Ti₂V₃C₄ (C2/m, monoclinic) by DFT (LDA) -> density of states within about 0.4 eV of the Fermi level 0.427 states/eV per atom
Ru₂FeAl (P4/mmm, tetragonal), Fe_Al⁰ defect, 32-atom cell by DFT-PBEsol -> density of states within about 0.4 eV of the Fermi level 0.757 states/eV per atom, spin polarisation near the Fermi level 3.76 %, net spin moment of the cell 26.3 μB, largest spin moment on one atom 2.733 μB
MgZr12Al3 (P4/mmm), Pb substituting for Al (site 2 of 2), 1 in 6 by DFT-HSE06 -> density of states within about 0.4 eV of the Fermi level 0.711 states/eV per atom
La₃Ru₂Sn₇ (P2/m, monoclinic), Sb_Sn defect (site 3 of 4), 1 in 14 by DFT-HSE06 -> density of states within about 0.4 eV of the Fermi level 0.475 states/eV per atom
Sc₄PdNi₂Ag (R3̄m, rhombohedral) by DFT-HSE06 -> density of states within about 0.4 eV of the Fermi level 0.531 states/eV per atom
Nb3Sb (Pm-3n) by DFT-PBEsol -> density of states within about 0.4 eV of the Fermi level 0.720 states/eV per atom
V₈CdIr₇ (C2/m, monoclinic), far pair by r2SCAN+SOC -> density of states within about 0.4 eV of the Fermi level 0.876 states/eV per atom
In₄NPAs₂ (P4̄2m, tetragonal), S_As defect, 1 in 8 by DFT-PBEsol -> density of states within about 0.4 eV of the Fermi level 0.100 states/eV per atom
TiCuAl₅ (R3m, rhombohedral), vanadium substitutional on titanium, 1 in 4 by DFT-PBEsol -> density of states within about 0.4 eV of the Fermi level 0.588 states/eV per atom
Y₂RhSi₃ (P6₃/mmc, hexagonal), Lu_Y defect (next to 12 Si), 1 in 8 by HSEsol -> density of states within about 0.4 eV of the Fermi level 0.244 states/eV per atom
ZrCuGe (I4/mmm, tetragonal), Ga_Ge defect, 10% Ga by DFT-r2SCAN -> density of states within about 0.4 eV of the Fermi level 0.359 states/eV per atom
Ta₂RuPt (I4/mmm, tetragonal), Mo_Ru defect, 1 in 8 by DFT-HSE06 -> density of states within about 0.4 eV of the Fermi level 0.563 states/eV per atom
Hf5Ti2C7 (P-1), Zr substituting for Hf (site 3 of 3), 1 in 10 by DFT-r2SCAN -> density of states within about 0.4 eV of the Fermi level 0.136 states/eV per atom
Zr₃PtN (Cmcm, orthorhombic), V_Zr⁰ defect (15-fold site), 30-atom cell by DFT-HSE06 -> density of states within about 0.4 eV of the Fermi level 0.459 states/eV per atom
PtGe₂ (Pnnm, orthorhombic), (110)-oriented surface, 16.9 Å film by DFT-PBEsol -> density of states within about 0.4 eV of the Fermi level 0.345 states/eV per atom
CaFePN (P4/nmm) by r2SCAN+rVV10 -> density of states within about 0.4 eV of the Fermi level 0.348 states/eV per atom
HfIr₆Ga₅ (Immm, orthorhombic), Ir_Ga⁰ defect (next to 6 Ga and 8 Ir), 24-atom cell by DFT-PBEsol -> density of states within about 0.4 eV of the Fermi level 0.353 states/eV per atom
HfMoGa₆ (P4/mmm, tetragonal), Hf_Ga⁰ defect (next to 8 Ga and 4 Hf), 32-atom cell by v2-sregTM -> density of states within about 0.4 eV of the Fermi level 0.427 states/eV per atom
Ti₂Ta₂AlC₃ (P3m1, trigonal) by DFT (LDA) -> density of states within about 0.4 eV of the Fermi level 0.292 states/eV per atom
TaAlCo₂Cu₂ (Imm2, orthorhombic) by SCAN -> density of states within about 0.4 eV of the Fermi level 0.645 states/eV per atom
Ba₂Pt₆SnGe (C2/m, monoclinic) by DFT-HSE06 -> density of states within about 0.4 eV of the Fermi level 0.277 states/eV per atom
La₂Zn₃Al₆ (P31m, trigonal), Hf_La defect, 1 in 6 by r2SCAN+SOC -> density of states within about 0.4 eV of the Fermi level 0.247 states/eV per atom
Zr2In9 (P-3), neutral Zr vacancy, 33-atom cell by DFT (LDA) -> density of states within about 0.4 eV of the Fermi level 0.432 states/eV per atom
Ba₂Rh (P3̄m1, trigonal) by DFT-r2SCAN -> density of states within about 0.4 eV of the Fermi level 0.603 states/eV per atom
WV₂O₆ (P4₂/mnm, tetragonal) by DFT-PBEsol -> density of states within about 0.4 eV of the Fermi level 0.565 states/eV per atom, spin polarisation near the Fermi level 45.67 %, largest spin moment on one atom 1.280 μB [lab value: ordered moment 0.9 μB (for V, neutron powder diffraction)]
Ca₈As₅S (I4̄, tetragonal), Al_As defect (site 2 of 2), 1 in 10 by SOGGA11 -> density of states within about 0.4 eV of the Fermi level 0.077 states/eV per atom
V₅Se₄ (I4/m, tetragonal) by DFT-PBEsol -> density of states within about 0.4 eV of the Fermi level 0.715 states/eV per atom
Ta3WC3 (R3m), neutral O interstitial, 28-atom cell by DFT (LDA) -> density of states within about 0.4 eV of the Fermi level 0.375 states/eV per atom
rock-salt InAs, Pt_In defect, 1 in 16 by DFT (LDA) -> density of states within about 0.4 eV of the Fermi level 0.505 states/eV per atom
SrLaCu₂Ga₁₂ (I4/mmm, tetragonal) by AM05 -> density of states within about 0.4 eV of the Fermi level 0.248 states/eV per atom
Nb₅Rh (P2/m, monoclinic) by WC -> density of states within about 0.4 eV of the Fermi level 0.872 states/eV per atom
Au₂Cu₂Sn (P4/mbm, tetragonal), Pb_Sn defect, 1 in 6 by DFT-r2SCAN -> density of states within about 0.4 eV of the Fermi level 0.256 states/eV per atom